DFT results

| Compound | Space group | Case | Theory | Remark | Result | experiment |
|---|---|---|---|---|---|---|
| monoclinic Ag$_2$Mn$_2$AsS$_6$ | C2 | - | DFT (PBEsol) | doubtful: the cells may differ in a second way, such as a distortion that only some of them made, so their differences needn't come from the stated change | largest atomic spin magnetic moment 2.586 μ_B; ΔE relative to the C2/m ordered structure (67% unlike pairs) -14.12 meV per atom | - |
| ZnTe | P42/mnm | - | r2SCAN+D3(BJ) | - | computed smallest valence-to-conduction band gap at the same k-point 1.982 eV | ZnTe (F-43m): band gap = 2.3 eV (300 K) |
| TiNbSn2As2 | P4mm | +4.5% biaxial strain in the (001) plane | DFT-LDA | - | DOS within ~0.2 eV of E$_F$ 0.491 states/eV per atom; energy difference ΔE with respect to the unstrained lattice 56.89 meV per atom; half-trace of the in-plane stress tensor (compression negative) 9.454 GPa | - |
| W2PtCo2Si4 | P3m1 | - | HSE03+SOC | - | DOS within ~0.2 eV of E$_F$ 0.373 states/eV per atom | - |
| LiMn3C | Pm-3m | - | PBEsol+DMFT | - | largest paramagnetic-state d-shell local moment at long times 2.132 μ_B; maximum short-time (τ = 0) d-shell moment 2.756 μ_B | - |
| trigonal carbon diselenide | P$\bar{3}$m1 | - | WC | - | DOS within ~0.2 eV of E$_F$ 0.582 states/eV per atom; average band velocity magnitude at E$_F$ 5.997 10⁵ m/s | - |
| tetragonal TiZrSnBaO$_6$ | P4mm | (001)-plane biaxial strain: -1.5% | r2SCAN meta-GGA | - | a 3.922 Å; unit cell dimension c 9.108 Å; crystal density 5.822 g/cc; mean nearest-neighbor separation 2.069 Å; d$_{min}$(Ti–first shell) 1.769 Å; longest Ti–neighbour distance in the first coordination sphere 2.225 Å | - |
| SO2 | P21 | - | DFT-LDA | doubtful: it includes the strain energy of another functional's geometry | heat of formation -1.23 eV per atom | - |
| cubic Ir$_4$Fe$_{11}$Mn | Pm$\bar{3}$m | (001)-plane biaxial strain: +1.6% | WC | - | DOS within ~0.4 eV of E$_F$ 0.962 states/eV per atom; near-E$_F$ spin polarization 6.86 %; largest atomic spin magnetic moment 2.892 μ_B | - |
| orthorhombic InAg$_3$Sb$_2$ | Cmcm | - | PET-OMAD-S (machine-learned potential) | - | V/N 22.7 A^3/atom | - |
| Ru2AgCu3 | Amm2 | +1.5% uniaxial strain along [001] | HSE06 hybrid DFT | - | V/N 13.6 A^3/atom | - |
| tetragonal Co$_4$VGe$_6$ | I$\bar{4}$2m | - | r2SCAN meta-GGA | - | magnetization M 0.30 μB per atom | - |
| orthorhombic PdCo$_3$Fe$_4$B$_4$ | Amm2 | - | r2SCAN meta-GGA | - | computed bandgap energy 0.00 eV | - |
| tetragonal PdMoTiHf | P4mm | (001)-plane biaxial strain: +1.2% | r2SCAN meta-GGA | - | V/N 17.1 A^3/atom | - |
| Mo4TaN4 | I4/m | - | HSE12s | - | DOS within ~0.2 eV of E$_F$ 0.224 states/eV per atom | - |
| monoclinic C$_6$H$_4$BCl$_3$N$_2$Se | C2/m | - | rVV10 | - | V/N 14.0 A^3/atom | volume = 14.43 Å³/atom (296 K, diffraction) |
| monoclinic Mo$_2$W$_4$ZrHfC$_6$ | Pm | - | r2SCAN meta-GGA | - | V/N 11.8 A^3/atom | - |
| Co2PtNi | P4/mmm | - | PBEsol+SOC | - | magnetization M 1.13 μB per atom | - |
| Cu2ZnSnS4 | I-4 | at 4 GPa | HSE06 hybrid DFT | - | a 5.356 Å; unit cell dimension c 10.70 Å; crystal density 4.753 g/cc; mean nearest-neighbor separation 2.302 Å; d$_{min}$(S–first shell) 2.284 Å; longest S–neighbour distance in the first coordination sphere 2.392 Å | Cu2ZnSnS4 (I-4) at ambient pressure: density = 4.404 g/cm³ (single crystal); Cu2ZnSnS4 (tetragonal, I-4) at ambient pressure: a = 5.427 Å |
| hexagonal AlTaTi | P6$_3$/mmc | - | r2SCAN meta-GGA | - | c$_{33}$ 328.1 GPa; c$_{44}$ 77.80 GPa; Hill-averaged Poisson ratio 0.249; polycrystalline P-wave velocity 5.738 km/s; shear sound speed (polycrystalline) 3.315 km/s; Debye temperature from elastic constants 429.7 K | - |
| trigonal GaSnTlF$_6$ | P3 | - | rev-vdW-DF2 | - | V/N 16.3 A^3/atom | - |
| monoclinic SnNi$_2$Pd$_2$Ge | C2/m | - | rVV10 | - | DOS within ~0.4 eV of E$_F$ 0.280 states/eV per atom | - |
| tetragonal W$_4$Al | I4/m | - | WC | - | DOS within ~0.2 eV of E$_F$ 0.491 states/eV per atom | - |
| tetragonal CoPt$_2$Sc | P4/mmm | - | DFT (PBEsol) | - | crystal density 14.13 g/cc; mean nearest-neighbor separation 2.730 Å; a 3.895 Å; unit cell dimension c 3.827 Å; mean distance d$_{avg}$ of the 12 nearest atoms from the Pt site 2.738 Å | - |
| 2H-tungsten(IV) selenide | - | [1$\bar{1}$00]–[11$\bar{2}$0] shear strain: +2.25% | DFT (PBEsol) | - | computed bandgap energy 0.98 eV | unstrained WSe2 (2H, P63/mmc): band gap = 1.2 eV |
| PtHgF6 | R-3 | - | DFT (PBEsol) | doubtful | unit cell dimension c 14.83 Å | a = 5.13, c = 14.81 Å (LiSbF6 type, powder) |
| trigonal Cd$_6$S$_2$SeTe$_3$ | P3m1 | (10$\bar{1}$0)-plane biaxial strain: -2.4% | r2SCAN meta-GGA | - | V/N 30.0 A^3/atom | - |
| trigonal Pb$_3$Cu$_3$Se$_5$Te | P3m1 | - | MS0 | - | computed bandgap energy 0.00 eV | - |
| orthorhombic Hg$_3$BeSTe$_3$ | Pmm2 | - | SOGGA | - | DOS within ~0.2 eV of E$_F$ 0.026 states/eV per atom | - |
| orthorhombic Ga$_2$BaB$_2$O$_7$ | Cmcm | - | DFT (PBEsol) | - | average electron effective mass 0.42 m_e | - |
| GaSb4P2As3 | R3m | - | r2SCAN meta-GGA | - | heat of formation 0.06 eV per atom | - |
| delafossite copper indium oxide | R$\bar{3}$m | -1% uniaxial deformation along [1$\bar{1}$00] | DFT (PBEsol) | - | mean ε$_{trans}$ 0.262 % | - |